First-principles data

Compound, Symmetry, System, lab value, Functional, Remark, Result
Zr2TaN3, Immm, keeping the Zr2VN3 lattice, -, HSE06, -, calculated band gap 0.00 eV
PtAl3, Cmcm, -, -, HSE06, doubtful: it includes the strain energy of another functional's geometry, formation energy -0.62 eV per atom
NbMo2VSi4, Pmm2, -, -, AM05, doubtful: it includes the strain energy of another functional's geometry, formation energy -0.35 eV per atom
BaIr2O6, P-31m, -, -, vdW-DF2, doubtful: it includes the strain energy of another functional's geometry, formation energy -1.58 eV per atom
RbHCl2, I4/mcm, -, -, LDA, -, shear modulus (Hill average) 9.62 GPa; Young's modulus (Hill average) 24.94 GPa; elastic constant C11 34.32 GPa; elastic constant C12 18.48 GPa; elastic constant C13 14.03 GPa; elastic constant C33 25.74 GPa
CoNiCuAl3, P3m1, biaxially strained by +1.6% in the (11-20) plane, -, EAM (force field), -, "energy relative to the unstrained cell 2.765 meV/atom; mean in-plane stress, positive in tension 1.903 GPa"
HfIn6, Fm-3m, -, -, r2SCAN, -, electron-phonon coupling constant λ 0.935; electrons' mean free path at 300 K 4.532 nm
V3Al4, Immm, -, -, r2SCAN+D3(BJ)-ATM, -, volume 14.2 Å³ per atom
wurtzite BeO, P63mc, +4.5% shear strain between [1-100] and [11-20], "unstrained BeO (wurtzite, P63mc): band gap = 10.6 eV", PBE0-1/3, -, calculated band gap 11.12 eV
Mg2Cd3ZnTe6, C222, -, -, PBEsol, -, hole mass (harmonic mean over directions) 0.248 m_e; shear modulus (Hill average) 14.25 GPa; Young's modulus (Hill average) 38.28 GPa; Poisson's ratio (Hill average) 0.343; longitudinal speed of sound in a polycrystal 3.409 km/s
LaTaN2S, P4mm, -, -, PET-OMat-S (machine-learned potential), -, lowest optical phonon at the zone centre (negative if imaginary) 103.7 cm⁻¹; mean lattice thermal conductivity at 300 K 12.91 W/(m K); lattice thermal conductivity across the c axis at 300 K 16.45 W/(m K); lattice thermal conductivity along the c axis at 300 K 5.824 W/(m K); mean lattice thermal conductivity at 300 K with a single isotope of each element 12.93 W/(m K)
B2 RhAl, -, biaxially strained by -1% in the (110) plane, -, r2SCAN, -, lowest optical phonon at the zone centre (negative if imaginary) 285.3 cm⁻¹
InGaAl2P4, Cm, -1.5% biaxial strain in the (001) plane, -, r2SCAN+D3(BJ), -, mean electronic relative permittivity 8.310; long-wavelength refractive index (mean over directions) 2.883
KTlSn2Br6, R3, -, -, vdW-DF-cx, doubtful: it relaxed to a cell whose proportions differ from the given one's by over 8%, calculated band gap 1.85 eV
ZnGa2STe2Se, P1, biaxially strained by +1.6% in the (100) plane, -, PET-MAD-S 1.6 (machine-learned potential), -, "energy relative to the unstrained cell 3.136 meV/atom; mean in-plane stress, positive in tension 1.152 GPa"
NaBaAs, P-6m2, -, -, PET-OMAD-S (machine-learned potential), without LO-TO splitting, highest zone-center phonon 235 cm⁻¹
MgCd3At8, I-42m, -, -, rVV10, -, electron effective mass 0.13 electron masses
ScV2Al4, I4/mmm, -, -, r2SCAN, -, resistivity from phonons at 300 K (in the basal plane) 20.93 μΩ cm; resistivity from phonons at 300 K (along c) 20.77 μΩ cm; electron-phonon coupling constant λ 0.224; electrons' mean free path at 300 K 8.832 nm
Be2CuGaS4, I-42m, -, -, r2SCAN+D4, -, lowest optical phonon at the zone centre (negative if imaginary) 127.7 cm⁻¹; mean electronic relative permittivity 6.008; long-wavelength refractive index (mean over directions) 2.451; birefringence (extraordinary less ordinary index) 0.022
Ca3Lu4O9, R32, -, -, HISS+SOC, -, calculated smallest direct gap 5.860 eV
Cs2PdF3Cl, Amm2, -, -, TPSS, -, calculated band gap 1.98 eV
Zr2Zn2GaSn, P-6m2, keeping the Zr2Zn2GaAl lattice, -, PBEsol, -, "resistivity times mean free path, ρλ (along c) 8.515 10⁻¹⁶ Ω m²"
Au2In3Sn, P-4m2, -, -, HSE06, -, volume 24.2 Å³ per atom
MgCdHgSe3, Cm, -, -, PBEsol, -, volume 27.7 Å³ per atom